Compound; Symmetry; Case; Functional; Remark; Result; expt.
HgRhNiIn; F-43m; -; MACE-MPA-0 (machine-learned potential); -; "G_Hill 26.46 GPa; Hill-averaged Young's modulus 74.36 GPa; elastic stiffness constant C11 138.2 GPa; elastic stiffness constant C12 126.8 GPa; elastic stiffness constant C44 63.53 GPa; ν_H 0.405"; -
rhombohedral Mg₂Pb₃S₅; R3̄m, rhombohedral; -; PBEsol; -; "G_Hill 34.21 GPa; Hill-averaged Young's modulus 87.46 GPa; elastic stiffness constant C11 100.2 GPa; elastic stiffness constant C12 42.47 GPa; elastic stiffness constant C13 49.19 GPa"; -
orthorhombic WRuPtPd; Pmmm, orthorhombic; -; PET-MAD-S 1.6 (machine-learned potential); -; "G_Hill 135.6 GPa; Hill-averaged Young's modulus 346.7 GPa; ν_H 0.279; longitudinal sound speed in the polycrystalline material 5.161 km s⁻¹; shear sound speed (polycrystalline) 2.860 km s⁻¹; Debye characteristic temperature from elastic data 387.3 K"; -
monoclinic TaPd₅; C2/m, monoclinic; -; MACE-MPA-0 (machine-learned potential); -; "G_Hill 74.34 GPa; Hill-averaged Young's modulus 198.2 GPa; ν_H 0.333; longitudinal sound speed in the polycrystalline material 4.840 km s⁻¹; shear sound speed (polycrystalline) 2.420 km s⁻¹; Debye characteristic temperature from elastic data 323.9 K"; -
tetragonal Sr₂ScO₃Cl; P4/nmm, tetragonal; -; SevenNet-l3i5+D3(BJ) (machine-learned potential); -; "G_Hill 42.34 GPa; Hill-averaged Young's modulus 108.0 GPa; elastic stiffness constant C11 141.8 GPa; elastic stiffness constant C12 67.94 GPa; elastic stiffness constant C13 46.60 GPa; elastic stiffness constant C33 120.2 GPa"; -
calcite-type magnesium carbonate; -; pressurized to 10 GPa; PET-OMAD-S (machine-learned potential); -; "G_Hill 85.24 GPa; Hill-averaged Young's modulus 216.8 GPa; elastic stiffness constant C11 339.2 GPa; elastic stiffness constant C12 104.2 GPa; elastic stiffness constant C13 94.73 GPa; elastic stiffness constant C33 202.4 GPa"; "MgCO3 (R-3c) at ambient pressure: C12 = 75.6 GPa (ultrasonic); MgCO3 (magnesite, R-3c) at ambient pressure: shear modulus = 68 GPa (single crystal, 298 K, isotropic average), Young's modulus = 169.7 GPa, C11 = 259 GPa (298 K), C13 = 58.8 GPa, C33 = 156 GPa"
trigonal RaMgAsH; P3m1, trigonal; -; PET-MAD-S 1.6 (machine-learned potential); -; "G_Hill 19.83 GPa; Hill-averaged Young's modulus 51.04 GPa; elastic stiffness constant C11 80.37 GPa; elastic stiffness constant C12 33.98 GPa; elastic stiffness constant C13 27.28 GPa; elastic stiffness constant C33 43.15 GPa"; -
MgTaVO2F8; Cm; -; rVV10; -; "G_Hill 9.45 GPa; Hill-averaged Young's modulus 25.34 GPa; ν_H 0.341"; -
monoclinic Ag₂GeS₃; Cc, monoclinic; -; PET-OMAD-S (machine-learned potential); -; "G_Hill 16.33 GPa; Hill-averaged Young's modulus 44.94 GPa; ν_H 0.376; longitudinal sound speed in the polycrystalline material 4.072 km s⁻¹; shear sound speed (polycrystalline) 1.817 km s⁻¹; Debye characteristic temperature from elastic data 219.4 K"; -
Ti4O; Pm-3m; -; MACE-MPA-0 (machine-learned potential); -; "G_Hill 51.71 GPa; Hill-averaged Young's modulus 138.3 GPa; elastic stiffness constant C11 179.4 GPa; elastic stiffness constant C12 122.4 GPa; elastic stiffness constant C44 76.94 GPa; ν_H 0.337"; -
monoclinic calcium metatantalate; C2/m, monoclinic; -; PBEsol; -; "G_Hill 53.81 GPa; Hill-averaged Young's modulus 137.8 GPa; maximum zone-centre vibrational frequency of the computational cell 846.3 1/cm; ν_H 0.280; longitudinal sound speed in the polycrystalline material 5.128 km s⁻¹; shear sound speed (polycrystalline) 2.834 km s⁻¹"; -
rhombohedral Mg₄ZnTe₅; R3m, rhombohedral; -; PET-MAD-S 1.6 (machine-learned potential); -; "G_Hill 14.21 GPa; Hill-averaged Young's modulus 37.75 GPa; elastic stiffness constant C11 59.64 GPa; elastic stiffness constant C12 26.56 GPa; elastic stiffness constant C13 22.84 GPa; elastic stiffness constant C33 66.20 GPa"; -
monoclinic BaSr₃Cd₂Sb₄; Cm, monoclinic; -; SevenNet-0 (machine-learned potential); doubtful: it relaxed to a cell whose proportions differ from the given one's by over 8%; "G_Hill 9.71 GPa; Hill-averaged Young's modulus 25.81 GPa; maximum zone-centre vibrational frequency of the computational cell 127.2 1/cm; enthalpy of mixing ΔH_mix from the Cmc21 end members Ba₂CdSb₂ and Sr₂CdSb₂ 5.586 meV per atom; ν_H 0.329; longitudinal sound speed in the polycrystalline material 2.741 km s⁻¹"; -
IrPd3Zn4; P4/mmm; -; MACE-MPA-0 (machine-learned potential); -; "G_Hill 42.19 GPa; Hill-averaged Young's modulus 115.2 GPa; elastic stiffness constant C11 179.9 GPa; elastic stiffness constant C12 123.3 GPa; elastic stiffness constant C13 136.3 GPa; elastic stiffness constant C33 146.6 GPa"; -
cubic Zn₂Si; Fm3̄m, cubic; -; PET-OMAD-S (machine-learned potential); -; "G_Hill 9.23 GPa; Hill-averaged Young's modulus 26.72 GPa; elastic stiffness constant C11 93.05 GPa; elastic stiffness constant C12 82.07 GPa; elastic stiffness constant C44 13.07 GPa; ν_H 0.448"; -
monoclinic Cd₆Te₄SSe; Cm, monoclinic; -; Stillinger-Weber (force field); -; "G_Hill 23.83 GPa; Hill-averaged Young's modulus 61.10 GPa; maximum zone-centre vibrational frequency of the computational cell 338.6 1/cm; enthalpy of mixing ΔH_mix from the P31m end members Cd₆S₅Se and Cd₆Te₅Se 7.198 meV per atom; ν_H 0.282; longitudinal sound speed in the polycrystalline material 3.694 km s⁻¹"; -
monoclinic Rb₂KNaPt₂C₄; Cm, monoclinic; -; PET-OMAD-S (machine-learned potential); -; "G_Hill 17.60 GPa; Hill-averaged Young's modulus 46.36 GPa; maximum zone-centre vibrational frequency of the computational cell 1791 1/cm; ν_H 0.317; longitudinal sound speed in the polycrystalline material 3.728 km s⁻¹; shear sound speed (polycrystalline) 1.930 km s⁻¹"; -
rhombohedral HgGa₄P₄Se; R3m, rhombohedral; -; PET-MAD-S 1.6 (machine-learned potential); -; "G_Hill 40.38 GPa; Hill-averaged Young's modulus 102.0 GPa; elastic stiffness constant C11 129.3 GPa; elastic stiffness constant C12 41.25 GPa; elastic stiffness constant C13 35.91 GPa; elastic stiffness constant C33 161.7 GPa"; -
monoclinic RbVOBr₄; C2, monoclinic; -; PET-OMat-S (machine-learned potential); doubtful: it relaxed to a cell whose proportions differ from the given one's by over 8%; "G_Hill 4.15 GPa; Hill-averaged Young's modulus 9.53 GPa; ν_H 0.150; longitudinal sound speed in the polycrystalline material 1.765 km s⁻¹; shear sound speed (polycrystalline) 1.133 km s⁻¹; Debye characteristic temperature from elastic data 113.6 K"; -
tetragonal TiZn₂Si; P4/mmm, tetragonal; -; PET-OMat-S (machine-learned potential); -; "G_Hill 66.67 GPa; Hill-averaged Young's modulus 167.2 GPa; elastic stiffness constant C11 199.6 GPa; elastic stiffness constant C12 89.59 GPa; elastic stiffness constant C13 67.77 GPa; elastic stiffness constant C33 175.2 GPa"; -
tetragonal Ag₂CoAl₃; P4/mmm, tetragonal; -; PET-OMat-S (machine-learned potential); -; "G_Hill 27.02 GPa; Hill-averaged Young's modulus 74.51 GPa; elastic stiffness constant C11 152.7 GPa; elastic stiffness constant C12 85.67 GPa; elastic stiffness constant C13 93.46 GPa; elastic stiffness constant C33 100.2 GPa"; -
tetragonal LiBaAlSb₂; I4̄m2, tetragonal; -; PET-OMat-S (machine-learned potential); -; "G_Hill 17.27 GPa; Hill-averaged Young's modulus 44.62 GPa; elastic stiffness constant C11 70.69 GPa; elastic stiffness constant C12 14.71 GPa; elastic stiffness constant C13 22.86 GPa; elastic stiffness constant C33 58.68 GPa"; -
hexagonal Ti₄GaGe; P6̄m2, hexagonal; -; HSE06; -; "G_Hill 80.51 GPa; Hill-averaged Young's modulus 203.0 GPa; elastic stiffness constant C11 256.3 GPa; elastic stiffness constant C12 123.6 GPa; elastic stiffness constant C13 63.39 GPa; elastic stiffness constant C33 264.6 GPa"; -
monoclinic SnSi₄C₃Ge₂; Cm, monoclinic; -; PET-OMAD-S (machine-learned potential); -; "G_Hill 78.21 GPa; Hill-averaged Young's modulus 195.0 GPa; ν_H 0.247; theoretical Vickers hardness (H_v, empirical model) 11.81 GPa; longitudinal sound speed in the polycrystalline material 7.104 km s⁻¹; shear sound speed (polycrystalline) 4.120 km s⁻¹"; -
Fe2Co3Pt; P4mm; -; SevenNet-0 (machine-learned potential); doubtful: it relaxed to a cell whose proportions differ from the given one's by over 8%; "G_Hill 78.83 GPa; Hill-averaged Young's modulus 194.8 GPa; elastic stiffness constant C11 220.3 GPa; elastic stiffness constant C12 37.58 GPa; elastic stiffness constant C13 97.97 GPa; elastic stiffness constant C33 201.9 GPa"; -
monoclinic InGaSe₂; Cc, monoclinic; -; SevenNet-l3i5 (machine-learned potential); -; "G_Hill 9.85 GPa; Hill-averaged Young's modulus 25.13 GPa; maximum zone-centre vibrational frequency of the computational cell 243.3 1/cm; ν_H 0.275; longitudinal sound speed in the polycrystalline material 2.518 km s⁻¹; shear sound speed (polycrystalline) 1.403 km s⁻¹"; -
Nb6CN5; R32; -; PET-OMat-S (machine-learned potential); -; "G_Hill 201.1 GPa; Hill-averaged Young's modulus 493.7 GPa; elastic stiffness constant C11 548.4 GPa; elastic stiffness constant C12 173.3 GPa; elastic stiffness constant C13 138.7 GPa; elastic stiffness constant C33 732.9 GPa"; -
inverse Heusler Co₂NiGa; -; -; HSEsol; doubtful: the cell is unstable against strain in DFT; "G_Hill 81.61 GPa; Hill-averaged Young's modulus 216.6 GPa; elastic stiffness constant C11 286.5 GPa; elastic stiffness constant C12 169.6 GPa; elastic stiffness constant C44 102.1 GPa; ν_H 0.327"; -
tetragonal Cd₅SSe₄; I4̄, tetragonal; -; Stillinger-Weber (force field); -; "G_Hill 33.05 GPa; Hill-averaged Young's modulus 82.60 GPa; elastic stiffness constant C11 94.95 GPa; elastic stiffness constant C12 33.07 GPa; elastic stiffness constant C13 36.86 GPa; elastic stiffness constant C33 91.19 GPa"; -
trigonal V₄As₂CN; P3̄m1, trigonal; -; PET-OMAD-S (machine-learned potential); -; "G_Hill 106.5 GPa; Hill-averaged Young's modulus 271.9 GPa; elastic stiffness constant C11 301.1 GPa; elastic stiffness constant C12 124.4 GPa; elastic stiffness constant C13 160.4 GPa; elastic stiffness constant C33 352.8 GPa"; -
monoclinic Au₂Ag₅; C2/m, monoclinic; -; PET-OMat-S (machine-learned potential); -; "G_Hill 23.26 GPa; Hill-averaged Young's modulus 64.74 GPa; ν_H 0.392; longitudinal sound speed in the polycrystalline material 3.243 km s⁻¹; shear sound speed (polycrystalline) 1.369 km s⁻¹; Debye characteristic temperature from elastic data 176.4 K"; -
rhombohedral CdSiF₆; R3̄, rhombohedral; -; PBEsol; -; "G_Hill 21.94 GPa; Hill-averaged Young's modulus 50.52 GPa; elastic stiffness constant C11 48.23 GPa; elastic stiffness constant C12 -5.38 GPa; elastic stiffness constant C13 21.89 GPa"; -